Simulation summary

| Compound | Symmetry | System | measured | Theory | Average volume per atom [Å3/atom] |
|---|---|---|---|---|---|
| tetragonal Li₃CuCl₄ | No. 121 | - | - | PBEsol | 19.6 |
| cubic Ti₆InPb | No. 200 | - | - | r²SCAN | 18.2 |
| cubic tantalum carbide | - | -1.5% biaxial strain parallel to (110) | unstrained TaC (Fm-3m): volume = 11.04 Å³/atom (diffraction) | LDA | 10.5 |
| Ca2RhPt3 | R-3m | - | - | PBEsol | 18.0 |
| tetragonal MoV₂N | No. 129 | - | - | PBEsol | 11.4 |
| alpha-lithium iodate | - | at p = 10 GPa | LiIO3 (P63) at ambient pressure: volume = 13.44 Å³/atom (diffraction) | AM05 | 11.0 |
| cubic Ni₇Ge | No. 225 | +3.6% biaxial strain parallel to (001) | - | PBEsol | 10.9 |
| orthorhombic Na₄Be₄As₃P | No. 44 | - | - | HSE06 | 18.3 |
| tetragonal Al₂PBi | No. 122 | -3% axial strain in the [001] direction | - | PET-OMat-S (machine-learned potential) | 25.9 |
| trigonal MgZn₅O₆ | No. 164 | +1% axial strain in the [0001] direction | - | mBEEF | 9.9 |
| alpha-sodium azide | - | - | - | PET-OMAD-S+D3(BJ) (machine-learned potential) | 13.9 |
| wurtzite MgSe | P63mc | +1% biaxial strain in the (0001) plane | - | PBEsol+D3(BJ) | 25.5 |
| D022 tantalum trialuminide | - | -1.5% biaxial strain parallel to (100) | unstrained TaAl3 (I4/mmm): volume = 15.75 Å³/atom (293 K, diffraction) | vdW-DF3-opt2 | 15.6 |
| rhombohedral Nb₂CSe₂ | No. 166 | - | - | rev-vdW-DF2 | 17.4 |
| orthorhombic Cd₂Zn₃S₄Se | No. 44 | - | - | Stillinger-Weber (force field) | 22.3 |
| monoclinic Mg₂Au₂Ga | No. 12 | - | - | HSE06 | 19.0 |
| rhombohedral CsNa₂As | No. 166 | - | - | LDA | 30.5 |
| La2PdSi3 | C2 | - | - | HSE06 | 21.6 |
| trigonal Ti₂S | No. 164 | - | Ti2S (Pnnm): volume = 14.72 Å³/atom (diffraction) | r2SCAN+SOC | 16.2 |
| GeSi2 | I41/amd | +1% uniaxial strain along [100] | - | PET-OMat-S (machine-learned potential) | 21.5 |
| orthorhombic PbSi₅C₆ | No. 25 | - | - | GFN1-xTB (tight binding) | 12.0 |
| orthorhombic Rb₂CdO₂ | No. 72 | - | - | AM05 | 21.6 |
| Si4C3Ge | Pmm2 | - | - | PBEsol | 12.2 |
| monoclinic LiYBr₄ | No. 12 | - | - | HSE06+D3 | 30.4 |